First-principles data

Compound; Symmetry; Case; Method; Remark; Electron work function [eV]; measured
Bi1 Pb1; -; (010) film, about 13 Å thick (on the ordered crystal's own axes), with Sn for the outermost Pb; DFT (PBE); -; 3.9; -
delta-WN; P-6m2; (11-20) surface, 7.1 Å film; rev-vdW-DF2; -; 4.8; WN (phase not stated): work function 5 eV
Co2 Fe2 Mn1(001) surface; Immm; 6.1 Å film; r²SCAN+rVV10; doubtful; 4.7; -
Cu; -; (001) film, about 14 Å thick, with Pd for the outermost Cu; r²SCAN+rVV10; -; 5.2; -
bct In(110) surface; -; 9.7 Å film; DFT (PBE); -; 3.9; In (I4/mmm): work function 4.09 eV (polycrystal, photoelectric effect)
S2 Se4 Sn2 V1; C2/m; sheet, 2 layers; PBE+D3(BJ); doubtful: the cells may differ in a second way, such as a distortion that only some of them made, so their differences needn't come from the stated change; 5.6; -
Ga1 Sb1(100) surface; I-4m2; 8.2 Å film; DFT (PBE); -; 4.4; Ga1 Sb1 (F-43m): work function 4 eV (single crystal, (100) face, p-type)
Co1 Si2; -; (111) film, about 9 Å thick; DFT (r2SCAN); -; 5.3; -
Hf1 S1 Te1; P3m1; sheet, 1 layer; DFT-LDA; doubtful; 4.8; -
Al1 Ge1 Mn1; -; (100) film, about 10 Å thick, with Cr for the outermost Mn; DFT (r2SCAN); -; 4.6; -
C2 Pb3 Si1; -; neutral point defect Si_Pb (next to 1 Si) in a sheet, 24-atom cell; RPBE; doubtful; 4.2; -
3R-NbSe2; -; sheet, 2 layers; DFT-LDA; doubtful: the result may have an error that comes from the set-up or the analysis; 5.8; NbSe2 (P63/mmc): work function 5.9 eV
Mo1 S1 Te1; -; point defect Bi_Te in a sheet, 1 in 12; DFT (PBEsol); doubtful; 5.8; -
TiCrP; P-62m; (10-10) surface, 22.2 Å film; DFT-LDA; doubtful; 3.9; -
Ge3 Ir1 La1(100) surface; I4mm; 6.6 Å film; optB88-vdW; -; 4.1; -
BaSrCa8; P4/m; (110) surface, 6.2 Å film; DFT (r2SCAN); -; 2.8; -
orthorhombic RuB2(100) surface; -; 5.7 Å film; DFT (r2SCAN); -; 5.1; -
PtNiAl2; Pmmm; (110) surface, 4.2 Å film; DFT (PBEsol); -; 4.8; -
Al2 Ga1; -; (001) film, about 9 Å thick ({111} on the underlying cubic axes); DFT (PBE); -; 4.0; -
Nb1 Si4 W1(100) surface; C2/m; 12.0 Å film; DFT (PBEsol); -; 4.3; -
NiAs-type SnCu; P63/mmc; (10-10) surface, 10.7 Å film; DFT-LDA; -; 4.6; -
N1 Ti1(001) surface; -; 8.4 Å film; DFT (PBE); -; 2.7; N1 Ti1 (Fm-3m): work function 3.74 eV (approximate value)
ScVNO; R3m; (11-20) surface, 9.0 Å film; DFT (PBEsol); doubtful; 2.8; -
CdSnSb2; P3m1; (11-20) surface, 6.9 Å film; DFT (PBEsol); -; 4.9; -